DFT results

MS2 run on L21 Ni2VGa finished: formation energy per atom = -0.32 eV per atom
PBE+D3 run on Cs5P5Se12 (P-4) finished: formation energy per atom = -0.61 eV per atom
LAK run on B20 chromium monosilicide finished: formation energy per atom = -0.03 eV per atom [experiment: formation enthalpy -0.276 eV/atom (298 K, Knudsen effusion mass spectrometry)]
optB86b-vdW run on alpha-manganese molybdate finished: formation energy per atom = -1.95 eV per atom [experiment: formation enthalpy -284.8 kcal/mol (298 K, solution calorimetry)]
PBEsol run on B1 potassium chloride finished: formation energy per atom = -2.00 eV per atom [experiment: formation enthalpy -104.4 kcal/mol (from solid metal and gaseous halogen)]
revPBE+D3 run on lawrencite (FeCl2) (R-3m) (remark: D3 may have made this false) finished: formation energy per atom = -0.92 eV per atom [experiment: formation enthalpy -341.8 kJ/mol (lawrencite, 298 K)]
PBEsol run on C15 HfV2 (Fd-3m) finished: formation energy per atom = 0.03 eV per atom
vdW-DF2 run on cesium thallium silver bromide Cs2TlAgBr6 (Fm-3m) finished: formation energy per atom = -1.11 eV per atom
PBE run on LiNO3 (R-3c) finished: formation energy per atom = -0.97 eV per atom [experiment: formation enthalpy -482.9 kJ/mol (298.15 K, National Bureau of Standards evaluation of thermochemical measurements)]
AM05 run on L21 Pd2MnSn finished: formation energy per atom = -0.39 eV per atom
LDA run on C15 PrPt2 finished: formation energy per atom = -1.03 eV per atom
PBEsol run on rhenium phosphide Re2P (Pnma) finished: formation energy per atom = -0.37 eV per atom
PBEsol run on CsCl-type ScRh finished: formation energy per atom = -1.00 eV per atom [experiment: formation enthalpy -189 kJ/mol]
r2SCAN run on B1 lanthanum antimonide finished: formation energy per atom = -1.53 eV per atom [experiment: formation enthalpy -261.1 kJ/mol (300 K, direct-reaction isoperibol calorimetry)]
vdW-DF2 run on CuAu-I-type platinum manganese finished: formation energy per atom = -0.47 eV per atom
r2SCAN+rVV10, corrected for spin-orbit coupling run on α-zirconium tungstate finished: formation energy per atom = -2.64 eV per atom